First-principles data

Compound & Symmetry & Case & Functional & Volume per atom [A^3/atom] & experimental value \\
\hline
Zr₆NiInGa & P-6 & - & HSE12 & 20.8 & - \\
MoRuAg & I4mm & - & PET-OMAD-S (machine-learned potential) & 15.4 & - \\
CuInS2 & Pmn21 & - & rev-vdW-DF2 & 21.9 & CuInS2 (I-42d): volume 21.22 Å³/atom (diffraction) \\
HfVBr6 & P-31m & - & HSE06+D3(BJ) & 28.9 & - \\
rock-salt PbTe & Fm-3m & [111] axis strained uniaxially by +1.2% & DFT (PBEsol) & 33.6 & unstrained PbTe (Fm-3m): volume 33.90 Å³/atom (diffraction) \\
VSe2 & R3m & - & DFT-LDA & 18.6 & - \\
cubic perovskite RbVF₃ & - & - & r2SCAN+D3(BJ) & 14.3 & volume 14.63 Å³/atom (diffraction) \\
Sr₂Ru₄GaGeAs₂ & Amm2 & - & DFT-LDA & 18.3 & - \\
WMo₂STe₃Se₂ & Cm & - & r2SCAN+rVV10+SOC & 23.3 & - \\
MgZnYSi2 & Pmmm & - & hybrid DFT (HSE06) & 18.7 & - \\
SrTaN₂ & R-3m & - & SG4 & 12.9 & - \\
Cd₅HgSe₄Te₂ & P3m1 & [11-20] axis strained uniaxially by +4.5% & DFT (r2SCAN) & 31.3 & - \\
C₄N₆ & Cmce & - & vdW-DF3-opt1 & 13.0 & volume 14.21 Å³/atom (150 K, diffraction) \\
PbZnSeTe & R3m & - & r2SCAN+rVV10 & 32.8 & - \\
Ag2ZnPbS4 & I-4 & - & DFT (PBEsol) & 23.0 & - \\
GePTe₃ & R-3 & biaxial ε_∥ = -3%, (0001) plane & PET-OMAD-S+D3(BJ) (machine-learned potential) & 24.6 & - \\